- LiReO$_2$F$_4$ in P-42$_1$m: HSE06+D3 theoretical E$_g$ 5.18 eV
- SrSnF$_6$ in R-3: r2SCAN meta-GGA theoretical E$_g$ 6.17 eV
- VON in P4/nmm: HSE06 hybrid DFT theoretical E$_g$ 0.75 eV
- cubic Na3SbSe4 in I-43m: HSE06 hybrid DFT theoretical E$_g$ 1.93 eV
- ZrSnTe in P4/nmm: r2SCAN+rVV10 theoretical E$_g$ 0.00 eV
- O3-NaCoO$_2$ in R-3m, start: r²SCAN: GW (G0W0 from r2SCAN) theoretical E$_g$ 2.82 eV
- YMgI$_5$ in I4/m: HSE06 hybrid DFT theoretical E$_g$ 3.47 eV
- HfNiCuSi$_2$ in P4/nmm: r2SCAN meta-GGA theoretical E$_g$ 0.00 eV
- MgTiF$_6$ in R-3: r2SCAN meta-GGA theoretical E$_g$ 5.36 eV
- La$_2$PO$_2$ in P-1: HSE06 hybrid DFT theoretical E$_g$ 1.18 eV
- Zn$_2$GaSe$_3$Br in P1: HSE06 hybrid DFT theoretical E$_g$ 2.78 eV
- InGaS3 in P-1: HSE06 hybrid DFT theoretical E$_g$ 3.07 eV; vs expt.: InGaS3 (P61): band gap 2.73 eV (imaging spectroscopic ellipsometry)
- Sr$_3$SnSe$_4$ in I-43m: HSE06 hybrid DFT theoretical E$_g$ 2.58 eV
- Ni$_4$Tl$_2$As$_3$ in R3m: r2SCAN meta-GGA theoretical E$_g$ 0.00 eV
- ilmenite-type ZnSnO$_3$ in R-3: r2SCAN+rVV10 theoretical E$_g$ 2.20 eV; vs expt.: band gap 3.7 eV (powder, optical absorption)
- Sr$_2$MnSbO$_6$ in I4/m: r2SCAN+U theoretical E$_g$ 0.81 eV
- LuTeBr in Pmmn: an optimally tuned hybrid with spin-orbit coupling theoretical E$_g$ 2.37 eV
- InZrF7 in P21: r2SCAN+rVV10 theoretical E$_g$ 6.56 eV
- CrTiO$_5$ in P4/n: r2SCAN+rVV10 theoretical E$_g$ 1.48 eV
- Mg$_2$ScAlO$_5$ in R3m: DD-r2SCANH theoretical E$_g$ 7.38 eV
- Ba$_2$Mo$_3$ReP$_4$ in P4$_2$/mcm: GGA-PBE theoretical E$_g$ 0.00 eV
- PbNbSe$_2$ in P-6m2: r2SCANh theoretical E$_g$ 0.00 eV
- Ra$_5$Cl$_2$F$_8$ in P3m1: r2SCAN meta-GGA theoretical E$_g$ 6.11 eV
- KNb$_2$Se$_4$ in P-3m1: r2SCAN meta-GGA theoretical E$_g$ 0.00 eV